MnZn3Te2Se2 (Cmm2) was studied in HSE06 (remark: not the ground state), where its total magnetic moment per atom equals 0.62 μ_B/atom.
YZnAl4 (F-43m) was studied in PBEsol, where its formation enthalpy equals -0.13 eV atom⁻¹.
CdZn4S2Se3 (Imm2) was studied in Stillinger-Weber (force field) (remark: without LO-TO splitting), where its maximum zone-center phonon frequency (no LO-TO splitting) equals 438 cm^-1.
Within rev-vdW-DF2, CuCN (P6mm) is found to have a mh* (harmonic average over directions) of 2.267 m_0 and a median of the energy distribution of optical transitions of 4.118 eV.
Hg6ZnCd5Se4Te8 (Fmm2) was studied in SOGGA11, where its formation enthalpy equals -0.40 eV atom⁻¹.
Within HSE06, PbZrSi2O7 (C2) (on the lattice of CaZrSi2O7) is found to have an effective mass of electrons of 1.01 m_0.
BaRh2O6 (P-31m) was studied in SevenNet-0 (machine-learned potential) (remark: without LO-TO splitting), where its maximum zone-center phonon frequency (no LO-TO splitting) equals 536 cm^-1.
In experiments on CsCrS2O8 (P-3), the saturation moment per atom is 0.25 μB (powder, 1.8 K, magnetisation against field). CsCrS2O8 (P-3) was studied in r²SCAN, where its total magnetic moment per atom equals 0.25 μ_B/atom.